Simulation summary

Q: What does hybrid DFT (HSE06) give for orthorhombic TaSnS₃Se (Pmc2₁)?
A: The calculated VBM–CBM gap is 0.00 eV.

Task: estimate the PBEsol+SOC result for tetragonal UAsS (P4/nmm) (remark: doubtful).
Answer: electronic DOS in a window of about ±0.4 eV centered on the Fermi energy 1.411 states/eV per atom, highest spin moment of any atom 1.457 Bohr magnetons and maximum on-site orbital magnetic moment (absolute value) 1.829 Bohr magnetons
Experimentally, it has an ordered moment of 1.2 μB (ZrSiS type, for U).

Task: estimate the DFT (r2SCAN) result for monoclinic Si₂Ge₂N₄SO (Cm) (2 + 2 superlattice).
Answer: atomic volume 13.4 Å³/atom

Task: estimate the PET-MAD-S 1.6 (machine-learned potential) result for trigonal Ti₆AlSn intermetallic (P3̄m1) (2 + 2 superlattice).
Answer: polycrystalline shear modulus in the Voigt-Reuss-Hill approximation 40.50 GPa, Hill Young's modulus E_H 108.2 GPa, Poisson's ratio from the Hill-averaged bulk and shear moduli 0.336, longitudinal sound velocity v_l (polycrystalline) 5.620 km s⁻¹, transverse wave speed c_T in a polycrystalline solid 2.796 km s⁻¹ and Θ_D (elastic) 360.9 K

Task: estimate the DFT (r2SCAN) result for monoclinic Mg₂Zn₄S₄TeSe (Cm).
Answer: D_calc 3.951 g cm⁻³, avg. NN distance r_NN 2.380 angstrom, length of lattice vector a 20.78 angstrom, lattice constant b 4.000 angstrom, cell length c 6.914 angstrom and lattice angle β of the conventional cell 109.4 deg

Q: What does RS-DDH+SOC give for HfZrO4 (Pm) (3 + 3 superlattice)?
A: The calculated VBM–CBM gap is 5.65 eV.

Q: What does LAK give for monoclinic NaAgCd₂In₂S₆ (Pc) (2 + 2 superlattice) (remark: doubtful: it includes the strain energy of another functional's geometry)?
A: The enthalpy of formation is -0.93 eV/atom.

Q: What does DFT-PBEsol give for orthorhombic NbPt₂ intermetallic (Immm)?
A: The atomic volume is 15.5 Å³/atom.
In experiments on it, the volume is 15.60 Å³/atom (diffraction).

Task: estimate the DFT-PBEsol result for LaScW2Fe2 (Pmna) (2 + 2 superlattice).
Answer: electronic DOS in a window of about ±0.4 eV centered on the Fermi energy 1.054 states/eV per atom, spin polarization ratio near the Fermi energy -5.01 % and highest spin moment of any atom 0.596 Bohr magnetons

Q: What does DD-r²SCANH give for TiGeO4 (P21) (4 + 4 superlattice)?
A: The calculated VBM–CBM gap is 7.27 eV.

Q: What does SevenNet-l3i5 (machine-learned potential) give for tetragonal MoPd₂ intermetallic (I4/mmm)?
A: The atomic volume is 15.4 Å³/atom.

Task: estimate the rev-vdW-DF2 result for SnTeSe (P3m1) (1 + 1 superlattice).
Answer: electronic DOS in a window of about ±0.4 eV centered on the Fermi energy 0.549 states/eV per atom

Task: estimate the revTPSS result for cubic ordered Ta₀.₅Nb₀.₅Cr₂ (F4̄3m).
Answer: electronic DOS in a window of about ±0.4 eV centered on the Fermi energy 1.068 states/eV per atom

Task: estimate the DFT-PBEsol result for NaLaNiCuAs2 (P3m1) (1 + 1 superlattice).
Answer: B_0 55 GPa

Task: estimate the PET-OMAD-S (machine-learned potential) result for tetragonal HfZrTi₂Ge₂ (hafnium zirconium titanium germanide) (P4mm) (1 + 1 superlattice).
Answer: B_0 120 GPa

Task: estimate the hybrid DFT (HSE06) result for alpha-SnS.
Answer: calculated VBM–CBM gap 1.18 eV
Experiment gives it a band gap of 1.11 eV (orthorhombic, single crystal, 77 K, indirect, optical absorption).

Task: estimate the DFT (r2SCAN) result for trigonal LiScS₂ (lithium scandium sulfide) (P3m1).
Answer: hole effective mass m_h* harmonically averaged over directions 0.525 m_0 and median of the optical transition energies 5.495 eV

Q: What does RPA@r²SCAN give for trigonal SrPb₂ intermetallic (P3̄m1)?
A: The enthalpy of formation is -0.41 eV/atom.

Task: estimate the DFT (r2SCAN) result for hexagonal ordered Ba₀.₅Sr₀.₅O (P6̄m2) (1 + 1 superlattice).
Answer: calculated VBM–CBM gap 3.16 eV

Q: What does DFT (r2SCAN) give for Mn3Fe3Co2 (Pmm2) (1 + 1 superlattice)?
A: The atomic volume is 10.0 Å³/atom.

Task: estimate the hybrid DFT (HSE06) result for monoclinic NbAsP (Cm) (remark: doubtful: so small a gap may close between the k-points).
Answer: calculated VBM–CBM gap 0.09 eV

Task: estimate the DFT (r2SCAN) result for tetragonal TaFe₂Ni₂Zn intermetallic (P4̄m2) (2 + 2 superlattice).
Answer: magnetic moment 0.83 μ_B/atom

Task: estimate the HISS result for an isolated sheet of VSe₂H.
Answer: EA 3.98 eV

Q: What does hybrid DFT (HSE06) give for PdAuSn8 (C222) (1 + 1 superlattice) (remark: doubtful: it includes the strain energy of another functional's geometry)?
A: The enthalpy of formation is -0.13 eV/atom.

Task: estimate the SOGGA result for hexagonal SnTe₂ (tin telluride) (P6₃mc).
Answer: electronic DOS in a window of about ±0.4 eV centered on the Fermi energy 0.554 states/eV per atom

Task: estimate the DFT-PBEsol result for tetragonal TiCo₂Rh intermetallic (P4/mmm).
Answer: atomic volume 11.9 Å³/atom

Task: estimate the PET-OMAD-S (machine-learned potential) result for orthorhombic MgCdHg₂Se₄ (magnesium cadmium mercury selenide) (Pmm2).
Answer: enthalpy of formation -0.54 eV/atom

Task: estimate the DFT (r2SCAN) result for monoclinic ordered Ru₂Si₀.₅Ge₀.₅ (P2₁/c) (2 + 2 superlattice).
Answer: atomic volume 13.4 Å³/atom

Q: What does DFT-PBEsol give for orthorhombic La₂Ni₄InPb intermetallic (Pmm2) (1 + 1 superlattice)?
A: The atomic volume is 19.2 Å³/atom.

Q: What does DFT (r2SCAN) give for rhombohedral NbWB₄ (niobium tungsten boride) (R3̄m) (2 + 2 superlattice)?
A: The D_calc is 9.331 g cm⁻³, the avg. NN distance r_NN is 1.945 angstrom, the length of lattice vector a is 3.030 angstrom, the cell length c is 42.98 angstrom, the average distance between W and its 10 nearest neighbours is 2.351 angstrom and the average distance between Nb and its 10 nearest neighbours is 2.414 angstrom.

Task: estimate the DFT-PBEsol result for monoclinic Rb₂AlGaS₄ (rubidium aluminum gallium sulfide) (Pm) (2 + 2 superlattice) (remark: doubtful).
Answer: hole effective mass m_h* harmonically averaged over directions 2.011 m_0

Task: estimate the r²SCAN+rVV10 result for monoclinic Ta₂SnMoS₆Se₂ (Pm) (2 + 2 superlattice).
Answer: enthalpy of formation -0.80 eV/atom